Calculated properties

Compound; Space group; experimental value; Method; Result
Mo₃Sb₇; Im-3m; a = 9.591 Å (Ir3Ge7 type); vdW-DF-cx; unit cell dimension a 9.568 Å
LuCo₃; R-3m; a = 4.955, c = 24.101 Å (PuNi3 type, X-ray diffraction); optB88-vdW; "unit cell dimension a 4.901 Å; lattice parameter c 24.018 Å"
BaV2O5(SeO3); Pnma; a = 13.929, b = 5.379, c = 8.985 Å (296 K, diffraction, on the paper's own axes); vdW-DF-cx; "unit cell dimension a 13.863 Å; lattice parameter b 5.378 Å; lattice parameter c 8.946 Å"
full-Heusler Ru₂TiSn; -; -; r²SCAN+D3; unit cell dimension a 6.224 Å
ReCl₃; R-3m; a = 10.27, c = 20.37 Å; PBE+D3; "unit cell dimension a 10.227 Å; lattice parameter c 20.533 Å"
double perovskite Cs₂NaFeCl₆; -; a = 10.34 Å (295 K, powder X-ray diffraction); rev-vdW-DF2; unit cell dimension a 10.302 Å
LiNO3; R-3c; a = 4.692, c = 15.215 Å (single crystal, single-crystal X-ray diffraction); PBE0; "unit cell dimension a 4.694 Å; lattice parameter c 15.251 Å"
CsCeCdSe3; Cmcm; a = 4.388, b = 15.758, c = 11.424 Å (153 K, diffraction, on the paper's own axes); RPBE; "unit cell dimension a 4.523 Å; lattice parameter b 16.869 Å; lattice parameter c 11.753 Å"